chalcopyrite copper aluminium disulphide ((110)-plane biaxial strain: +3%) was studied in HISS (remark: without LO-TO splitting), where its highest optical phonon frequency at Γ equals 436 1/cm. In the lab, unstrained CuAlS2 (I-42d) shows a highest zone-centre phonon of 446 cm⁻¹ (single crystal, 300 K, Raman scattering).
Within PBEsol+DMFT, Al4RuMn3Mg4 [Immm] is found to have a maximum PM-phase persistent d-shell moment of 2.789 μ_B and a highest instantaneous on-site magnetic moment of the d electrons of 3.068 μ_B.
Cs3SO4Cl [P-43m] was studied in MS2 (remark: doubtful), where its orientationally averaged effective hole mass (harmonic average) equals 6.014 m_e.
Within DFT (r2SCAN), half-Heusler SnPdHf is found to have an average volume per atom of 21.0 A^3/atom. In the lab, it shows a volume of 20.83 Å³/atom (diffraction).